## PTaO₄ (Cmmm, #65)
DFT-PBEsol results
lattice constant a: 6.471 Å
b lattice parameter: 6.546 Å
c lattice constant: 2.684 Å
theoretical density: 8.060 g/cm3
mean NN distance: 1.767 Å
mean separation ⟨d⟩ between tantalum and its 6 closest neighbors: 2.090 Å

## Pt2Ni3 (C2/m)
DFT-PBE results
lattice constant a: 8.250 Å
b lattice parameter: 3.741 Å
c lattice constant: 5.849 Å
theoretical density: 14.50 g/cm3
mean NN distance: 2.572 Å
lattice parameter β (conventional cell): 134.1 deg

## TiP₂S₆ (Fdd2, #43)
DFT-PBEsol results
lattice constant a: 7.814 Å
b lattice parameter: 11.29 Å
c lattice constant: 21.00 Å
experimental value: a = 7.44, b = 10.842, c = 21.535 Å (diffraction, on the paper's own axes)

## ScAl2P3 (P-6m2)
DFT-PBEsol results
lattice constant a: 3.595 Å
c lattice constant: 8.969 Å
theoretical density: 3.173 g/cm3
mean NN distance: 2.528 Å
minimum nearest-neighbour distance: 2.495 Å

## 6H-ZnS, substitutional As on the S site (As_S) (site 2 of 3), 1 of 18 replaced
DFT-PBE results
lattice constant a: 3.850 Å
c lattice constant: 19.01 Å
avg. dopant–NN distance (4 neighbors): 2.416 Å
volume change per atom: 0.841 %

## GaIn₂SeS₃ (P3m1, #156)
r2SCAN+D3(BJ) results
lattice constant a: 3.947 Å
c lattice constant: 12.79 Å
theoretical density: 4.566 g/cm3
mean NN distance: 2.453 Å
average interlayer spacing: 12.79 Å

## Ir₃ThB₂ (P6/mmm, #191)
DFT-r2SCAN results
remark: doubtful: the k-mesh, or the interpolation on it, may be too coarse
lattice constant a: 5.475 Å
c lattice constant: 3.218 Å
experimental value: a = 5.449, c = 3.23 Å (CeCo3B2 type)

## ZrSi₄GeN₈ (I4̄, #82)
DFT-r2SCAN results
lattice constant a: 6.753 Å
c lattice constant: 6.597 Å